First-principles data

crystal & space group & theory & result & lab value \\
\hline
CsAgTiTe3 & P21/m & r2SCAN+rVV10 & average partial charge on cesium by Bader partitioning 0.76 e; average partial charge on silver by Bader partitioning 0.06 e; average partial charge on titanium by Bader partitioning 1.54 e; average partial charge on tellurium by Bader partitioning -0.79 e & - \\
cesium lanthanum neptunium telluride (Cs$_3$LaNp$_2$Te$_6$) & #12 & r2SCAN+rVV10 & E$_{hull}$ 0.0 meV per atom; cohesive energy of the solid 4.17 eV atom⁻¹; density ρ 5.90 g cm⁻³; spin-orbit-corrected formation energy per atom -1.509 eV atom⁻¹ & - \\
SrMgAsH & #129 & r2SCAN & average partial charge on strontium by Bader partitioning 1.50 e; average partial charge on magnesium by Bader partitioning 1.58 e; average partial charge on arsenic by Bader partitioning -2.32 e; average partial charge on hydrogen by Bader partitioning -0.76 e & - \\
Ti$_2$MnRh$_2$CuAl$_2$ & #115 & r2SCAN & Mn quadrupolar coupling constant C$_Q$ (absolute value) 12.8 MHz; highest ν$_{NQR}$(Mn) 3.85 MHz; EFG tensor eigenvalue V$_{zz}$ for Cu 0.05 ×10²¹ V/m²; EFG asymmetry (Cu) 0.00; Cu quadrupolar coupling constant C$_Q$ (absolute value) 0.254 MHz; highest ν$_{NQR}$(Cu) 0.127 MHz & - \\
intermetallic MgRh$_6$Bi$_4$ & #187 & r2SCAN & real permittivity ε′ at 633 nm 4.4; imaginary part of the dielectric function at 633 nm 20 & - \\
Sc2PdGa8 & P4/mmm & r2SCAN & optical absorption per unit volume of a small spherical particle in water between 400 and 700 nm 11 μm²/μm³; optical absorption per unit volume of a small spherical particle in water between 700 and 1350 nm 4.0 μm²/μm³ & - \\
Sr$_5$GeSi$_2$ & #140 & r2SCAN & avg. Bader vol. (Sr) 23.5 Å³; avg. Bader vol. (Ge) 61.6 Å³; avg. Bader vol. (Si) 40.5 Å³ & - \\
TlNd(SeO4)2 & C2/m & r2SCAN & nearest-neighbour Se–O distance 1.61 angstrom; nearest-neighbour Nd–O distance 2.33 angstrom; nearest-neighbour Tl–O distance 2.94 angstrom & - \\
V6InSb & Pm-3 & r2SCAN & nearest-neighbour V–V distance 2.49 angstrom; nearest-neighbour V–Sb distance 2.80 angstrom; nearest-neighbour V–In distance 2.81 angstrom & - \\
TlMn$_3$(CO$_3$)$_4$ & #155 & r2SCAN+U & E$_f$ -1.68 eV atom⁻¹ & - \\
Ba(NO$_3$)Cl & #62 & r2SCAN & volume per atom 16.5 Å3/atom & volume 16.41 Å³/atom (302 K, diffraction) \\
Ag3RhF6 & Fmmm & r2SCAN & nearest-neighbour Rh–F distance 1.97 angstrom; nearest-neighbour Ag–F distance 2.20 angstrom & - \\